First-principles data

- MoZnN2 (P6_3mc, hexagonal): r2SCAN meta-GGA volume 10.4 Å³/atom
- CdMgGeSe4 (Pnma, orthorhombic): r2SCAN meta-GGA volume 25.0 Å³/atom
- BiSc2As (R-3m, rhombohedral): r2SCAN meta-GGA volume 23.6 Å³/atom
- K4Po2Te (R-3m, rhombohedral): r2SCAN+rVV10 volume 44.7 Å³/atom
- InZnAsTe (R3m, rhombohedral): r2SCAN+rVV10 volume 28.2 Å³/atom
- RuCoBaSb2 (I-4m2, tetragonal): DFT (PBEsol) volume 23.3 Å³/atom
- Mg5SrAs4 (P-3m1, trigonal): r2SCAN+rVV10 volume 22.9 Å³/atom
- WCaO4 (I4_1/a, tetragonal): r2SCAN+rVV10 volume 12.8 Å³/atom [experimental value: volume = 13.04 Å³/atom (298 K, diffraction)]
- Nb2BC (Cmcm, orthorhombic): DFT (PBE) volume 11.6 Å³/atom
- Ba2NI (P-3m1): r2SCAN+rVV10 volume 30.6 Å³/atom
- SrBaNF (R3m, rhombohedral): r2SCAN meta-GGA volume 20.8 Å³/atom
- Ba4P2O (I4mm, tetragonal): r2SCAN+rVV10 volume 31.3 Å³/atom